Q: What does rVV10 give for rock-salt TiC ((110) in-plane biaxial strain of +1.6%)?
A: The volume per atom is 10.6 A^3/atom.
As measured, unstrained TiC (Fm-3m) has a volume of 10.13 Å³/atom (diffraction).

Task: estimate the LDA result for Ga2AlAs3 (Imm2).
Answer: volume per atom 22.3 A^3/atom

Task: estimate the revPBE result for L12 Pt3In (Pm-3m).
Answer: volume per atom 16.8 A^3/atom
When it is measured, the volume is 15.86 Å³/atom (diffraction).

Task: estimate the PET-OMAD-S (machine-learned potential) result for BePd2 (I4/mmm).
Answer: volume per atom 12.1 A^3/atom

Task: estimate the rSCAN result for zinc-blende LiBr.
Answer: volume per atom 25.1 A^3/atom
In experiments on LiBr (Fm-3m), the volume is 20.81 Å³/atom (diffraction).

Q: What does PW91 give for hcp Mg (P63/mmc)?
A: The volume per atom is 22.9 A^3/atom.
Measurements on it find a volume of 23.79 Å³/atom (diffraction).

Q: What does LDA give for BeTaSi (P63/mmc)?
A: The volume per atom is 12.3 A^3/atom.

Q: What does PBEsol give for LiZnPS₄ (I4̄, tetragonal) (at a pressure of 3 GPa)?
A: The volume per atom is 19.2 A^3/atom.
As measured, LiZnPS4 (I-4) at ambient pressure has a volume of 20.96 Å³/atom (diffraction).

Q: What does LDA give for Sc₃AgN (Pm3̄m, cubic)?
A: The volume per atom is 16.2 A^3/atom.

Task: estimate the PET-OMAD-S (machine-learned potential) result for HfTa3B8 (P6/mmm).
Answer: volume per atom 9.2 A^3/atom

Q: What does LDA give for wurtzite CdSe (P6₃mc, hexagonal) (at a pressure of 4 GPa)?
A: The volume per atom is 25.5 A^3/atom.
When CdSe (P63mc) at ambient pressure is measured, the volume is 28.05 Å³/atom (diffraction).

Task: estimate the r²SCAN result for ScAuC (P6₃mc, hexagonal).
Answer: volume per atom 15.1 A^3/atom

Q: What does PBEsol give for hexagonal close-packed Na?
A: The volume per atom is 36.4 A^3/atom.
When it is measured, the volume is 37.81 Å³/atom (5 K, diffraction).

Task: estimate the PBEsol result for Rb3KF4 (Pm-3m).
Answer: volume per atom 21.3 A^3/atom

Task: estimate the AM05 result for RuPtAgTa (F4̄3m, cubic).
Answer: volume per atom 15.4 A^3/atom

Q: What does PBEsol give for NaHF₂ (R3̄m, rhombohedral) (at a pressure of 4 GPa)?
A: The volume per atom is 10.8 A^3/atom.
Experiment gives NaHF2 (R-3m) at ambient pressure a volume of 11.98 Å³/atom (diffraction).

Task: estimate the PET-MAD-S 1.6 (machine-learned potential) result for antifluorite Li₂S (Fm3̄m, cubic) ((110) in-plane biaxial strain of +1.5%).
Answer: volume per atom 15.7 A^3/atom
As measured, unstrained Li2S (Fm-3m) has a volume of 15.62 Å³/atom (diffraction).

Q: What does PBEsol give for CoTe (P6₃/mmc, hexagonal)?
A: The volume per atom is 16.7 A^3/atom.

Task: estimate the vdW-DF result for 2H-ZnS (uniaxial strain ∥ [0001]: -2%).
Answer: volume per atom 21.5 A^3/atom
In the lab, unstrained ZnS (P63mc) shows a volume of 19.81 Å³/atom (diffraction).

Task: estimate the PBEsol result for AlBAs₂ (P3m1, trigonal).
Answer: volume per atom 18.1 A^3/atom

Task: estimate the RPBE result for antifluorite Be₂C (at a pressure of 10 GPa).
Answer: volume per atom 6.7 A^3/atom
When Be2C (Fm-3m) at ambient pressure is measured, the volume is 6.77 Å³/atom (diffraction).

Task: estimate the PBEsol result for cuprite Cu₂O ((001) in-plane biaxial strain of +1.5%).
Answer: volume per atom 12.7 A^3/atom
Experimentally, unstrained Cu2O (Pn-3m) has a volume of 12.96 Å³/atom (diffraction).

Q: What does LDA give for CaF2 (Fm-3m) (+4.5% biaxial strain in the (001) plane)?
A: The volume per atom is 13.7 A^3/atom.
Experiment gives unstrained CaF2 (Fm-3m) a volume of 13.59 Å³/atom (diffraction).

Q: What does r²SCAN give for L12 TiPd₃ (uniaxial strain ∥ [001]: +0.8%)?
A: The volume per atom is 14.8 A^3/atom.
Experimentally, unstrained TiPd3 (Pm-3m) has a volume of 13.94 Å³/atom (diffraction).